First-principles data

With r2SCAN, we obtain for a neutral B vacancy (site 1 of 3) in TiThB$_4$ (space group Cmmm) (24-atom cell, from the pure elements) a ΔE$_f$ of 3.06 eV.
Calculations on a free-standing 2D crystal of rhombohedral bismuth(III) selenide (2 layers) with PBE+D3(BJ) yield a calculated lowest direct bandgap of 0.526 eV. Measurements on Bi2Se3 (tetradymite-type, 6 quintuple layers, R-3m) find an optical gap of 0.5 eV (few layers, film, 6 layers, optical absorption).
Calculations on a (110) slab of Au$_4$Ti (space group I4/m) (4.5 Å film) with LDA yield a density of states within about 0.2 eV of the Fermi energy of 0.776 states/eV per atom.
Calculations on a (11-20) slab of AlInScN$_3$ (space group P3m1) (9.4 Å film) with PBEsol yield a nearest-neighbor distance averaged over all atoms of 2.053 Å, a film thickness (nucleus to nucleus) of 8.059 Å and a minimum distance between any two atoms of 1.889 Å.
With RPBE, we obtain for ordered HgTe$_{0.5}$Se$_{0.5}$ (space group P-4m2) a calculated energy band gap of 0.00 eV.
With AM05, we obtain for a (11-20) slab of ordered CdS$_{0.75}$Se$_{0.25}$ (space group P3m1) (6.4 Å film) an ionization energy of 5.99 eV.
With PBE, we obtain for a (110) slab of NiRuHf$_2$ (space group Fm-3m) (9.1 Å film) a density of states within about 0.2 eV of the Fermi energy of 0.737 states/eV per atom.
With PBE0@PBE, we obtain for a free-standing 2D crystal of ordered Bi$_2$S$_{1.5}$Se$_{1.5}$ (space group Pm) (2 layers) (remark: doubtful) a CBM depth below vacuum of 3.87 eV.
With PET-OMat-S (machine-learned potential), we obtain for a neutral Ni self-interstitial in half-Heusler titanium nickel tin (24-atom cell, from the pure elements) a ΔE$_f$ of 0.21 eV.
Calculations on a (111) slab of face-centered cubic ruthenium metal (13.0 Å film) with EAM (force field) yield a surface formation energy of 2.67 J m⁻².
With PBEsol, we obtain for ordered Hf$_{0.5}$Ti$_{0.5}$O$_2$ (space group C2/m) a calculated energy band gap of 3.40 eV. Experimentally, Hf0.5Ti0.5O2 (orthorhombic, Pbcn) has an optical gap of 3.42 eV (nanostructure, nanocrystalline sputtered film, allowed indirect transition, optical transmission).
Calculations on Al4PAs2Sb (space group P-42m) with PBEsol yield a hole eff. mass (directional harmonic avg.) of 0.218 mₑ.
With PBEsol, we obtain for GaAlN2 (space group Pmn21) a calculated lowest direct bandgap of 2.777 eV.
Calculations on a neutral W vacancy (site 2 of 3) in W$_3$TaS$_8$ (space group Pmm2) (24-atom cell) with PBE+D3(BJ) yield a mean outward relaxation of the nearest neighbours around the defect of 0.022 Å and a max. displacement of host atoms of 0.086 Å.
Calculations on AlCl₃ (space group R3̄c, #167) with HSE06@PBE yield a calculated max. energy gap near E$_F$ of 4.509 eV and a calculated electronic gap between occupied and empty levels of 4.509 eV.
Calculations on a P dopant on a Se site (site 3 of 4) in ordered Hf$_{0.25}$Zr$_{0.25}$Ti$_{0.5}$Se$_2$ (space group P2/m) (1 in 16) with PBE+D3(BJ) yield a substitution energy of 1.65 eV.
With PBE, we obtain for SnCs$_2$ClI$_5$ (space group I4mm) a cell volume per atom of 47.2 Å3/atom.
Calculations on a (001) film of TaSi2 (about 8 Å thick, with Ge for the outermost Si) with rVV10 yield a density of states within about 0.2 eV of the Fermi energy of 0.616 states/eV per atom.
With PBE, we obtain for the (110) surface of CoNiSi (space group F-43m) (5.7 Å film) a density of states within about 0.2 eV of the Fermi energy of 1.243 states/eV per atom, a spin polarization near the Fermi level of -55.07 % and a highest spin moment of any atom of 1.602 Bohr magnetons.
With HSE06@PBE, we obtain for a (100) slab of ferroelectric orthorhombic hafnia (10.4 Å film) a CBM depth below vacuum of 2.43 eV. As measured, HfO2 (phase not stated) has an electron affinity of 2.5 eV.
With PBEsol+D3, we obtain for a Ga dopant on a Zn site (site 2 of 4) in Zn$_3$S$_2$Se (space group R3) (1 in 12) (remark: doubtful) a net spin magnetization integrated over the cell of 0.331 Bohr magnetons and a highest spin moment of any atom of 0.096 Bohr magnetons.
Calculations on InScCS (space group P3m1) with r2SCANh yield a calculated max. energy gap near E$_F$ of 1.740 eV and a calculated electronic gap between occupied and empty levels of 1.740 eV.
With r2SCAN, we obtain for a (110) slab of AgLi$_2$Ge (space group Fm-3m) (4.4 Å film) (remark: doubtful: it includes the strain energy of another functional's geometry) a surface formation energy of 0.55 J m⁻².
Calculations on a (100) slab of ZrO$_2$ (zirconium dioxide) (space group P4$_2$/nmc) (5.4 Å film) with PBE yield a CBM depth below vacuum of 2.08 eV. In experiments on ZrO2 (phase not stated), the electron affinity is 2.5 eV.